NbCs2I6 (#225), (110) biaxial strain, ε_∥ = +2.4%, ε_⊥ = 0 by r2SCAN meta-GGA -> energy difference ΔE with respect to the unstrained lattice 3.488 meV/atom, average in-plane stress (tensile positive) 0.506 GPa
ordered HgBeSe0.5Te1.5 (#156), ε_biax = +2.4% in the (10-10) plane by DFT (PBEsol) -> calculated bandgap 0.0 eV
SO2 (#41), ε = +1.6% along [100], all other strain components zero by rev-vdW-DF2 -> median photon energy of the optical transitions 8.492 eV, energy difference ΔE with respect to the unstrained lattice -0.124 meV/atom, uniaxial stress (tension positive) 0.271 GPa
cubic pyrochlore Ta2Ca2O7, +0.5% [110] uniaxial strain by MVS -> m_h* (harmonic average over directions) 1.718 m0
TaAlPb2O6 (#123) by HSE06 hybrid DFT (remark: doubtful: it includes the strain energy of another functional's geometry) -> ΔH_f -2.3 eV/atom
Ag3LaSb2 (#164), sheared by +1.12% between the [1-100] and [11-20] axes by r2SCAN meta-GGA (remark: doubtful: the gap is so narrow that the bands may be crossed or inverted) -> calculated bandgap 0.1 eV
AlCo4U (#216) by MACE-MPA-0 (machine-learned potential) -> ΔH_f -0.2 eV/atom
C10H4N2S2 (#2), ε_biax = -1% in the (010) plane by HSE06+D3 -> V/N 13 A^3/atom; vs measured: unstrained C10H4N2S2 (P-1): volume 12.78 Å³/atom (173 K, diffraction)